Computed values

[PBEsol] VLi7O6 (space group R3): volume = 8.5 Å³/atom
[rVV10] Cr2OSBr2 (space group Pmmn), under 1 GPa: volume = 19.9 Å³/atom
[r2SCAN] MgCaF4 (space group Cmcm): volume = 12.9 Å³/atom
[OFR2] InSc2YN (space group P4/mmm): volume = 18.9 Å³/atom
[PBEsol] Ag2Cu3CoSn2 (space group Pm): volume = 14.9 Å³/atom
[LDA] Al3ZnCo4 (space group P4/mmm): volume = 10.9 Å³/atom
[PET-OMat-S (machine-learned potential)] NiRhPdGa (space group F-43m): volume = 13.6 Å³/atom
[PBEsol] Ca4Mg4Si3Ge (space group I4mm), +1% biaxial strain in the (001) plane: volume = 23.2 Å³/atom
[MACE-MPA-0 (machine-learned potential)] Ba3CaRu2Se9 (space group P-3m1): volume = 27.6 Å³/atom
[r2SCAN] BiLuO4 (space group P2_1/c), -0.5% [001] uniaxial strain: volume = 13.0 Å³/atom
[PBEsol] Rh2YB2C (space group I4/mmm): volume = 12.0 Å³/atom
[r2SCAN+D3(BJ)] C6H4S4 (space group P2_1/c), under 4.5 GPa: volume = 11.3 Å³/atom [experiment: C6H4S4 (P21/c) at ambient pressure: volume = 13.96 Å³/atom (150 K, diffraction)]
[rVV10] Sb4TeSe3Br4 (space group P3m1): volume = 31.5 Å³/atom
[PBEsol] La4AsSe7 (space group P-4m2): volume = 24.6 Å³/atom
[TM] SrMgPd2Cd (space group I-4m2): volume = 22.0 Å³/atom
[PBEsol+D3(BJ)+SOC] Na5NpO6 (space group C2/m), +0.75% biaxial strain in the (100) plane: volume = 12.4 Å³/atom [experiment: unstrained Na5NpO6 (C2/m): volume = 13.07 Å³/atom (298 K, diffraction)]
[PBEsol] HfPbAg2O4 (space group P-6m2): volume = 16.3 Å³/atom
[LDA] TiZrGeSi3 (space group C2): volume = 15.2 Å³/atom
[EAM (force field)] L12 TaCo3 (space group Pm-3m): volume = 12.3 Å³/atom [experiment: volume = 12.36 Å³/atom (diffraction)]
[r2SCAN] Mg2Be2ZnTe5 (space group R3m), at 0.5 GPa: volume = 22.8 Å³/atom
[PET-MAD-S 1.6 (machine-learned potential)] molybdenum(III) oxide (space group R-3c), -2% [11-20] uniaxial strain: volume = 10.3 Å³/atom
[r2SCAN+D3(BJ)] C8H10N2 (space group P2_1/c), under 8 GPa: volume = 6.6 Å³/atom [experiment: C8H10N2 (P21/c) at ambient pressure: volume = 9.35 Å³/atom (295 K, diffraction)]
[r2SCAN] BaBiSbO6 (space group P312): volume = 16.7 Å³/atom
[r2SCAN+rVV10] Al6Zn6ScY2 (space group Fmmm), -1.2% [001] uniaxial strain: volume = 17.5 Å³/atom
[LDA] Ga6Np (space group P4/mmm): volume = 27.4 Å³/atom
[PET-OMAD-S (machine-learned potential)] Ti4N5 (space group I4/m): volume = 9.9 Å³/atom
[GAM] Ni4Cd3Si (space group P4/mmm), under 9 GPa: volume = 13.4 Å³/atom
[PBEsol] BiSn2Ni3 (space group Cmcm): volume = 17.4 Å³/atom
[LDA] AlNiPdHf (space group P-3m1): volume = 14.9 Å³/atom
[PBEsol] Rb4ZnCdGeSn (space group Cm), 67% unlike-species pairs, Cm ordering: volume = 37.0 Å³/atom
[SevenNet-l3i5 (machine-learned potential)] SrMnSn3 (space group Pm-3m) (remark: not the ground state): volume = 27.6 Å³/atom
[PET-MAD-S 1.6 (machine-learned potential)] hexaindium heptasulfide (space group P2_1/m), +0.8% [010] uniaxial strain: volume = 23.4 Å³/atom [experiment: unstrained In6S7 (P21/m): volume = 22.86 Å³/atom (diffraction)]